Calculated properties

formula & space group & system & functional & remark & average volume per atom [Å^3/atom] & expt. \\
\hline
orthorhombic WMo$_{2}$N$_{3}$ & Cmc2$_{1}$, no. 36 & +0.75% biaxial strain in the (001) plane & PBEsol & - & 10 & - \\
orthorhombic NiCo$_{2}$B & Pnma, no. 62 & - & PBEsol & - & 9 & - \\
wurtzite ZnTe & P6$_{3}$mc, no. 186 & +1.5% biaxial strain in the (0001) plane & bond-order (force field) & - & 28 & unstrained ZnTe (P63mc): volume 27.59 Å³/atom (diffraction) \\
rhombohedral ordered SnSe$_{0.5}$Te$_{0.5}$ & R$\bar{3}$m, no. 166 & - & SevenNet-l3i5 (machine-learned potential) & - & 30 & - \\
orthorhombic AsNbO$_{4}$ & Pmn2$_{1}$, no. 31 & - & PBE & - & 17 & - \\
monoclinic Fe$_{2}$Co$_{2}$BC & Pm, no. 6 & -1.5% uniaxial strain along [100] & PET-OMat-S (machine-learned potential) & - & 10 & - \\
ZrTiC2 & P4/mmm & - & PBE & - & 12 & - \\
orthorhombic Ba$_{2}$SrTi$_{3}$O$_{9}$ & Cmmm, no. 65 & at 5 GPa & PW91 & - & 12 & - \\
orthorhombic ordered Sn$_{0.25}$Si$_{0.75}$O$_{2}$ & Cmmm, no. 65 & - & PBEsol & - & 9 & - \\
Nb2O5 & Pmm2 & - & PBE & - & 13 & Nb2O5 (C2/c): volume 11.91 Å³/atom (diffraction) \\
Sc2TaAsN4 & P-6m2, hexagonal & - & PET-MAD-S 1.6 (machine-learned potential) & - & 11 & - \\
rhombohedral AgBiO$_{2}$ & R$\bar{3}$m, no. 166 & - & SevenNet-0 (machine-learned potential) & - & 16 & - \\
trigonal Se & P3$_{1}$21, no. 152 & - & PBEsol & - & 24 & volume 27.10 Å³/atom (diffraction) \\
SrCaTi2O6 & Imm2 & - & PBE & - & 12 & - \\
hexagonal BeCe$_{2}$As$_{2}$Te & P$\bar{6}$m2, no. 187 & at 6 GPa & PBEsol & - & 27 & - \\
trigonal NbMo$_{3}$C$_{2}$N$_{2}$ & P3m1, no. 156 & - & PBE & - & 11 & - \\
monoclinic ordered Hf$_{0.5}$Ti$_{0.5}$Se$_{1.5}$Te$_{0.5}$ & P2$_{1}$/m, no. 11 & - & rev-vdW-DF2 & - & 24 & - \\
rhombohedral ordered AlAs$_{0.5}$Sb$_{0.5}$ & R3m, no. 160 & - & PBE+D3(BJ) & - & 26 & - \\
cubic NaTl & Fd$\bar{3}$m, no. 227 & - & PBEsol & - & 26 & volume 26.19 Å³/atom (diffraction) \\
Li2CdSiS4 & I-4 & - & PBEsol+D3(BJ) & - & 20 & - \\
tetragonal ordered PbZr$_{0.5}$Ti$_{0.5}$O$_{3}$ & P4mm, no. 99 & P4mm order with 33% unlike pairs & r2SCAN+rVV10 & doubtful: it relaxed to a cell whose proportions differ from the given one's by over 8% & 13 & - \\
LiHF2 & P4/mmm & - & PET-MAD-S 1.6 (machine-learned potential) & - & 11 & - \\
8H-SiC & P63mc & - & PBE & - & 10 & volume 10.34 Å³/atom (8-layer polytype, diffraction) \\
LaCo2B2 & I4/mmm & -0.8% biaxial strain in the (001) plane & LDA & - & 13 & - \\
monoclinic BaMnCu$_{9}$P$_{4}$ & C2/m, no. 12 & - & PBE & - & 15 & - \\
monoclinic HfPtSe$_{4}$ & C2/m, no. 12 & -1.6% biaxial strain in the (100) plane & LDA & - & 22 & - \\
orthorhombic Hf$_{2}$TiNb$_{2}$N$_{5}$ & Immm, no. 71 & +0.75% biaxial strain in the (010) plane & PBE & - & 11 & - \\
hexagonal Ga$_{2}$PCl & P$\bar{6}$m2, no. 187 & - & rev-vdW-DF2 & - & 28 & - \\
InGaN2 & P3m1 & -0.75% uniaxial strain along [1-100] & GFN1-xTB (tight binding) & - & 15 & - \\
rhombohedral ordered PdSe$_{0.75}$S$_{1.25}$ & R3, no. 146 & +1% biaxial strain in the (10-10) plane & PET-OMat-S (machine-learned potential) & - & 19 & - \\
trigonal MgGeN$_{2}$ & P3m1, no. 156 & - & r²SCAN & - & 12 & - \\
D023 HfAl3 & I4/mmm & +3% biaxial strain in the (110) plane & r²SCAN & - & 18 & - \\